compound  symmetry  system  functional  result  experiment
wurtzite AlP  -  (0001) biaxial strain, ε = -0.8%  r2SCAN  unit-cell edge length a 3.831 Å; lattice constant c 6.370 Å; ρ 2.377 g cm⁻³; average distance from each atom to its closest neighbor 2.356 Å; minimum distance from P to its nearest neighbors 2.356 Å; distance from phosphorus to the furthest atom in its first coordination sphere 2.375 Å  unstrained AlP (zincblende, F-43m): density 2.38 g/cm³
monoclinic I₃SbZn₃  Pm  -  r2SCAN  unit-cell edge length a 7.212 Å; unit-cell parameter b 4.404 Å; lattice constant c 7.559 Å; ρ 4.832 g cm⁻³; average distance from each atom to its closest neighbor 2.633 Å; conventional unit-cell parameter β 90.21 degrees  -
CdAt2  R-3m  at 2 GPa  HSE06+D3  unit-cell edge length a 4.276 Å; lattice constant c 20.41 Å; ρ 8.208 g cm⁻³; average distance from each atom to its closest neighbor 3.044 Å; minimum distance from Cd to its nearest neighbors 3.044 Å; distance from cadmium to the furthest atom in its first coordination sphere 3.044 Å  -
cubic gold lead antimonide (AuPbSb)  F-43m  -  r2SCAN  unit-cell edge length a 6.907 Å; ρ 10.60 g cm⁻³; average distance from each atom to its closest neighbor 2.991 Å; average bond length from Sb to its 4 closest atoms 2.991 Å  -
trigonal tin sulfide (SnS)  P3m1  -  r2SCAN+rVV10  unit-cell edge length a 3.753 Å; ρ 4.526 g cm⁻³; average distance from each atom to its closest neighbor 2.617 Å; minimum distance from Sn to its nearest neighbors 2.617 Å; distance from tin to the furthest atom in its first coordination sphere 2.617 Å  SnS (orthorhombic, Pnma): density 5.08 g/cm³
wurtzite AlAs  P63mc  at 2 GPa  r2SCAN  unit-cell edge length a 3.971 Å; lattice constant c 6.534 Å; ρ 3.793 g cm⁻³; average distance from each atom to its closest neighbor 2.436 Å; minimum distance from As to its nearest neighbors 2.436 Å; distance from arsenic to the furthest atom in its first coordination sphere 2.445 Å  AlAs (zincblende, F-43m) at ambient pressure: density 3.76 g/cm³ (calculated from lattice parameter)
cubic intermetallic InNiSn  F-43m  -  r2SCAN  unit-cell edge length a 6.168 Å; ρ 8.272 g cm⁻³; average distance from each atom to its closest neighbor 2.671 Å  -
monoclinic molybdenum zirconium nitride (MoZr₂N)  C2/m  -  r2SCAN  unit-cell edge length a 5.191 Å; unit-cell parameter b 10.07 Å; lattice constant c 3.342 Å; ρ 7.250 g cm⁻³; average distance from each atom to its closest neighbor 2.137 Å; average bond length from Mo to its 2 closest atoms 1.990 Å  -
rhombohedral ordered Ba₀.₅Sr₀.₅SeO₄  R-3  -  r2SCAN  unit-cell edge length a 5.333 Å; lattice constant c 23.08 Å; ρ 4.477 g cm⁻³; average distance from each atom to its closest neighbor 1.829 Å  -
orthorhombic indium sulfide (InS)  Pnnm  -  r2SCAN  unit-cell edge length a 4.695 Å; unit-cell parameter b 10.67 Å; lattice constant c 3.964 Å; ρ 4.912 g cm⁻³; average distance from each atom to its closest neighbor 2.525 Å  a = 4.451, b = 10.65, c = 3.946 Å (orthorhombic, single crystal, 275 K, single-crystal X-ray diffraction, on the paper's own axes), density 5.2 g/cm³ (orthorhombic, 298 K)
chalcopyrite AgInS₂  -  -  HSE06  unit-cell edge length a 5.915 Å; lattice constant c 11.35 Å; ρ 4.797 g cm⁻³; average distance from each atom to its closest neighbor 2.502 Å; minimum distance from Ag to its nearest neighbors 2.580 Å; distance from silver to the furthest atom in its first coordination sphere 2.580 Å  a = 5.828, c = 11.19 Å (chalcopyrite, L.T., 298 K), density 5 g/cm³ (chalcopyrite, low-temperature form)
lonsdaleite-type Sn  -  -  r2SCAN  unit-cell edge length a 4.628 Å; lattice constant c 7.625 Å; ρ 5.575 g cm⁻³; average distance from each atom to its closest neighbor 2.839 Å; average bond length from Sn to its 4 closest atoms 2.842 Å  Sn (phase not stated): density 7.3 g/cm³ (293 K, higher of two allotrope values)
rhombohedral BiFeO₃  -  -  HSE06  unit-cell edge length a 5.577 Å; lattice constant c 13.98 Å; ρ 8.276 g cm⁻³; average distance from each atom to its closest neighbor 2.002 Å; distance from oxygen to the furthest atom in its first coordination sphere 2.552 Å  a = 5.582, c = 13.869 Å (rhombohedral distorted perovskite, 300 K, hexagonal setting, X-ray powder diffraction refinement), density 8.37 g/cm³
orthorhombic intermetallic Mg₃Ir₂Cu  Cmmm  -  r2SCAN  unit-cell edge length a 4.300 Å; unit-cell parameter b 12.94 Å; lattice constant c 3.186 Å; ρ 9.761 g cm⁻³; average distance from each atom to its closest neighbor 2.649 Å  -
BaCu2O2  I41/amd  -  HSE06  unit-cell edge length a 5.755 Å; lattice constant c 10.04 Å; ρ 5.918 g cm⁻³; average distance from each atom to its closest neighbor 1.993 Å; minimum distance from O to its nearest neighbors 1.835 Å; distance from oxygen to the furthest atom in its first coordination sphere 1.835 Å  a = 5.722, c = 10.064 Å (diffraction)
Heusler ZrAu2In  Fm-3m  -  r2SCAN  unit-cell edge length a 6.770 Å; ρ 12.84 g cm⁻³; average distance from each atom to its closest neighbor 2.932 Å  a = 6.73 Å (diffraction)